Calculated properties

palladium tin phosphide (PdSn₃P₄) [Pmm2] by SevenNet-l3i5 (machine-learned potential) → energy relative to the I4̄2m ordering 21.29 meV/atom
GaIn₅NAs₅ [Cm], pressurized to 4 GPa by LDA → electronic DOS in a window of about ±0.4 eV centered on the Fermi energy 0.112 states/eV per atom
ZnCrSi4O10 [P4/ncc] by HISS → total magnetic moment per atom 0.25 Bohr magnetons per atom
Mg3VO4 [Cmmm] by r2SCAN → a-axis length 6.008 Å, b lattice parameter 8.476 Å, c-axis length 2.962 Å, volumetric mass density 4.136 g cm⁻³, mean NN distance 2.095 Å
BiSF [P4/nmm] by r2SCAN → calculated minimum vertical band gap 1.886 eV
Pb4CdS3Se2 [R3m], -0.75% biaxial strain in the (11-20) plane by PBEsol → energy relative to the unstrained structure 0.878 meV/atom, average in-plane stress (σxx + σyy)/2 (tensile > 0) -0.696 GPa
Ru2CoNi4 [Imm2] by MACE-MPA-0 (machine-learned potential) (remark: without LO-TO splitting) → maximum zone-center phonon frequency (no LO-TO splitting) 219 cm-1
tungsten titanium silicide (WTiSi₂) [Pmn2₁], -3.6% isotropic strain within the (010) plane by PBEsol → volume 13.8 Å^3/atom
Cd3MgS2Se2 [Cmmm], +1% uniaxial strain along [010] by r2SCAN → volume 21.3 Å^3/atom
CaCuGa₆ intermetallic [P4/mmm], pressurized to 5 GPa by r2SCAN → a-axis length 4.234 Å, c-axis length 7.680 Å, volumetric mass density 6.295 g cm⁻³, mean NN distance 2.544 Å, mean distance d_avg of the 8 nearest atoms from the Cu site 2.482 Å
vanadium chromium germanide (V₆CrGe) [Pm3̄] by r2SCAN → electronic DOS in a window of about ±0.2 eV centered on the Fermi energy 0.783 states/eV per atom
CoNi3 [I4/mmm] by optB88-vdW → total magnetic moment per atom 0.88 Bohr magnetons per atom; vs lab value: CoNi3 (Fm-3m): saturation moment per atom = 0.9 μB (extrapolated to 0 K and infinite field, magnetic induction)
cadmium mercury sulfide (CdHgS₂) [R3m], ε_biax = +1.5% in the (101̄0) plane, all other strains zero by HSE06 → calculated E_gap 1.00 eV
iron [Fm3̄m], ε = +1.5% along [111], all other strain components zero by PBEsol (remark: doubtful) → largest on-site spin moment 0.449 Bohr magnetons, energy relative to the unstrained structure 4.094 meV/atom; vs lab value: unstrained Fe (γ (fcc), Fm-3m): ordered moment = 0.7 μB (for Fe, approximate, metastable γ-Fe at low temperature)
B₆PAs₃Sb₂ [P3m1] by GAM (remark: without LO-TO splitting) → maximum zone-center phonon frequency (no LO-TO splitting) 776 cm-1
HgAt [Fm3̄m] by LDA → calculated E_gap 0.00 eV
lithium thallium titanium fluoride (LiTlTiF₆) [P312], +3% isotropic strain within the (0001) plane by HSE06 → volume 16.9 Å^3/atom
manganese cobalt germanide (MnCoGe) [P6₃/mmc], uniaxial strain ε = -2.25% along [112̄0] by MACE-MPA-0 (machine-learned potential) → volume 12.5 Å^3/atom
Cu6Hf2TaAs6 [P-31m] by HSE06 (remark: doubtful: it includes the strain energy of another functional's geometry) → ΔHf -0.40 eV/atom
Sn₆SiC [P3m1] by HSE06 → calculated E_gap 0.00 eV
AuRb₂K₃O₂Te [P4̄m2] by r2SCAN → ΔHf -1.19 eV/atom
Ti4GaSn [P-6m2] by r2SCAN → ΔHf -0.40 eV/atom
Ga2TeSe4 [I4/m] by PBEsol → volume 25.1 Å^3/atom
LuNi5 [P6/mmm] by r2SCAN → volume 13.0 Å^3/atom; vs lab value: volume = 13.39 Å³/atom (diffraction)